Computed values

Q: What does DFT-PBEsol give for CsSnI2Br (Imma) (C2/m order)?
A: The cell volume per atom is 44 Å³/atom.

Q: What does revPBE+D3(BJ) give for ordered InSe0.25S0.75 (P3m1)?
A: The cell volume per atom is 26 Å³/atom.

Task: estimate the PET-OMAD-S (machine-learned potential) result for Pb4AsTe2Br (P1) (Cm-ordered).
Answer: cell volume per atom 32 Å³/atom

Q: What does SevenNet-0 (machine-learned potential) give for LuAlLa2O6 (Pm)?
A: The cell volume per atom is 15 Å³/atom.

Task: estimate the DFT-PBE result for ordered Ge0.25Si0.75 (P3m1) (at 2 GPa).
Answer: cell volume per atom 21 Å³/atom

As measured, Co2LaAs2 (I4/mmm) has a volume of 17.21 Å³/atom (298 K, diffraction).
Task: estimate the DFT (LDA) result for Co2LaAs2 (I4/mmm).
Answer: cell volume per atom 16 Å³/atom

Experiment gives Ge (Fd-3m) a volume of 22.63 Å³/atom (diffraction).
Q: What does vdW-DF give for Ge-II?
A: The cell volume per atom is 22 Å³/atom.

Task: estimate the DFT-PBE result for Cu2PtCo (P2/m).
Answer: cell volume per atom 13 Å³/atom

Task: estimate the DFT (r2SCAN) result for MoNb2O6 (P42/mnm).
Answer: cell volume per atom 12 Å³/atom

Task: estimate the DFT-PBE result for Na3Cl2Br (P-6m2).
Answer: cell volume per atom 25 Å³/atom

Q: What does DFT-PBEsol give for Y3GeN3O2 (Fmm2) ((001)-plane biaxial strain: -0.75%)?
A: The cell volume per atom is 12 Å³/atom.

Task: estimate the MACE-MPA-0 (machine-learned potential) result for Sn3Ge6Si (R3m) (-0.5% biaxial strain in the (0001) plane).
Answer: cell volume per atom 26 Å³/atom

Q: What does DFT-PBE give for WOs2Al (Fm-3m)?
A: The cell volume per atom is 15 Å³/atom.

Task: estimate the rigid-ion Morse (force field) result for GeSi2O6 (C222).
Answer: cell volume per atom 15 Å³/atom

Q: What does DFT-PBEsol give for TiZr2HfO8 (Pm) ((001)-plane biaxial strain: -2.4%)?
A: The cell volume per atom is 11 Å³/atom.

Task: estimate the DFT (r2SCAN) result for Mo3Nb2HfN6 (P3m1) (ε_[1-100] = -3%, uniaxial).
Answer: cell volume per atom 10 Å³/atom

Measurements on unstrained SiC (R3m) find a volume of 10.33 Å³/atom (diffraction).
Q: What does LAK give for 4H-SiC (P63mc) (ε_[11-20] = +1%, uniaxial)?
A: The cell volume per atom is 10 Å³/atom.

Task: estimate the DFT-PBE result for AlTi2La3O9 (P4/mmm) (at 16 GPa).
Answer: cell volume per atom 11 Å³/atom

Q: What does PBE+U give for EuRhAu2Si2 (Cmmm)?
A: The cell volume per atom is 19 Å³/atom.

Task: estimate the DFT (r2SCAN) result for FeMg3Si2O8 (Pmc21) ((001)-plane biaxial strain: +1%).
Answer: cell volume per atom 11 Å³/atom

Q: What does PET-OMat-S (machine-learned potential) give for Cu3TaSe4 (P-43m)?
A: The cell volume per atom is 23 Å³/atom.

Task: estimate the SevenNet-l3i5 (machine-learned potential) result for Sn2CO2 (I-4m2) (at 3 GPa).
Answer: cell volume per atom 15 Å³/atom

Q: What does PBE+D3 give for CdZnTe2 (P3m1)?
A: The cell volume per atom is 32 Å³/atom.

In experiments on TaAlO4 (C2/m) at ambient pressure, the volume is 11.73 Å³/atom (diffraction).
Task: estimate the DFT-PBEsol result for TaAlO4 (P-4m2) (at 2.5 GPa).
Answer: cell volume per atom 10 Å³/atom

In the lab, HfO2 (P21/c) shows a volume of 11.53 Å³/atom (diffraction).
Q: What does DFT-PBE give for anatase HfO2 (I41/amd)?
A: The cell volume per atom is 14 Å³/atom.

As measured, unstrained TiBaO3 (R3m) has a volume of 12.85 Å³/atom (diffraction).
Q: What does WC give for rhombohedral TiBaO3 ((0001)-plane biaxial strain: +2%)?
A: The cell volume per atom is 13 Å³/atom.

Q: What does DFT-PBE give for GaAgCo (P3m1) (moments aligned ferromagnetically)?
A: The cell volume per atom is 15 Å³/atom.

Task: estimate the DFT-PBEsol result for InH3 (P-3m1) (at 12 GPa).
Answer: cell volume per atom 9 Å³/atom

Q: What does DFT-PBEsol give for Ruddlesden-Popper SnSr2O4 (I4/mmm)?
A: The cell volume per atom is 15 Å³/atom.

Task: estimate the PET-OMat-S (machine-learned potential) result for B4N3As (Cm).
Answer: cell volume per atom 8 Å³/atom

Task: estimate the GFN1-xTB (tight binding) result for InAl5P2As4 (Pmm2) (+2.4% biaxial strain in the (010) plane).
Answer: cell volume per atom 23 Å³/atom

Task: estimate the PET-MAD-S 1.6 (machine-learned potential) result for Sn5SSe2Te2 (Imm2).
Answer: cell volume per atom 29 Å³/atom